First-principles data

Al₄V₂O₉ (space group P3̄c1); r²SCANh; volume per atom: 9 Å^3/atom
HfGe₁₁N₁₆ (space group Pm); r²SCANh; volume per atom: 13 Å^3/atom
BaAgP (space group P6₃/mmc); r²SCAN+rVV10; volume per atom: 26 Å^3/atom [lab value: volume 25.76 Å³/atom (diffraction)]
Sc₆Ga₃O₂ (space group I4/mmm); r²SCAN+rVV10; volume per atom: 18 Å^3/atom
Cu7FeV8O32 (space group C2/m); HSE06+D3; volume per atom: 10 Å^3/atom
TiWO₅ (space group C2/c); HSE; volume per atom: 15 Å^3/atom
Ga₂S₃ (space group R3̄m); r²SCAN+rVV10; volume per atom: 19 Å^3/atom [lab value: Ga2S3 (Cc): volume 21.34 Å³/atom (294 K, diffraction)]
AgHg₇As₁₆ (space group P1); r²SCAN+rVV10; volume per atom: 26 Å^3/atom
ErCu₂ScTe₄ (space group P2/m); r²SCAN+rVV10; volume per atom: 26 Å^3/atom
MnSi₃₁B₁₆P₁₆ (space group C2); r²SCAN; volume per atom: 15 Å^3/atom
Ba₇Ga₃₂SnO₅₆ (space group C2); r²SCAN; volume per atom: 15 Å^3/atom
Na₂CuF₄ (space group P2₁/c); r²SCAN+U+rVV10; volume per atom: 12 Å^3/atom [lab value: volume 12.26 Å³/atom (diffraction)]
BaHf(BO₃)₂ (space group R3̄c); r²SCAN+rVV10; volume per atom: 13 Å^3/atom [lab value: BaHf(BO3)2 (R3c): volume 13.00 Å³/atom (295 K, diffraction)]
Mn₆Co₅Ga (space group Cmmm); r²SCAN; volume per atom: 12 Å^3/atom
MgNi₅As₂ (space group P2₁/m); r²SCAN; volume per atom: 13 Å^3/atom
Li₆Ni₉(PO₄)₈ (space group P1̄); r²SCAN+U; volume per atom: 10 Å^3/atom
Fe₂Co₃Al (space group P3̄m1); r²SCAN; volume per atom: 11 Å^3/atom
Ag₈Cu₈Hg₇NiGe₈S₃₂ (space group C2); r²SCAN; volume per atom: 21 Å^3/atom
Mn₃PdO₈ (space group R3̄m); r²SCAN+U+rVV10; volume per atom: 11 Å^3/atom
Bi2Ir2O7 (space group Fd-3m); GGA-PBEsol; volume per atom: 12 Å^3/atom
Cd₂Sn₂Sb₃P (space group C2); HSE; volume per atom: 32 Å^3/atom
Co8Zn4Ga3Ge (space group C2/m); r²SCAN; volume per atom: 12 Å^3/atom
Sr₃Ru₄Ge₄ (space group I4̄3m); r²SCAN; volume per atom: 21 Å^3/atom
Ni₂ZnP (space group Pnma); r²SCAN; volume per atom: 12 Å^3/atom
beta-NiZn (space group Pm3̄m), spin polarisation off; r²SCAN; volume per atom: 12 Å^3/atom [lab value: NiZn (Pm-3m): volume 12.30 Å³/atom (diffraction)]
Zn₂TeSe (space group P4̄m2); r²SCAN+rVV10; volume per atom: 25 Å^3/atom
BaPtGe (space group P2₁3); r²SCAN+rVV10; volume per atom: 26 Å^3/atom [lab value: volume 25.59 Å³/atom (diffraction)]
Li₄MgAl (space group Immm); r²SCAN+rVV10; volume per atom: 18 Å^3/atom
ScAsS (space group Pnma); r²SCAN+rVV10; volume per atom: 18 Å^3/atom
Y₈RhPd₈Bi₇ (space group F4̄3m); r²SCAN; volume per atom: 25 Å^3/atom
chalcopyrite MgSiP₂ (space group I4̄2d); HSE; volume per atom: 21 Å^3/atom [lab value: volume 20.65 Å³/atom (diffraction)]
chalcopyrite CuGaS2 (space group I-42d), no spin; r²SCAN; volume per atom: 19 Å^3/atom [lab value: CuGaS2 (I-42d): volume 18.72 Å³/atom (diffraction)]